When Sr2CdSn3O9 [P4/mmm] (at 4.5 GPa) is calculated with PBEsol, the calculated E_g is 1.2 eV. When LaScTa2O8 [Cm] is calculated with PBEsol, the average volume per atom is 13 Å^3/atom. When wurtzite CdO is calculated with PBEsol, the G_Hill is 16.27 GPa, the polycrystalline Young's modulus (Hill) is 46.36 GPa, the elastic stiffness coefficient c11 is 137.2 GPa, the elastic stiffness coefficient c12 is 105.2 GPa, the elastic stiffness coefficient c13 is 90.77 GPa and the elastic stiffness coefficient c33 is 103.7 GPa. When zincblende GaSb [F-43m, cubic] (-1.6% uniaxial strain along [001]) is calculated with GW (G₀W₀@PBE), the calculated E_g is 0.9 eV. Experiment gives unstrained GaSb (zinc blende, F-43m) a band gap of 0.81 eV (0 K, low-temperature photoluminescence).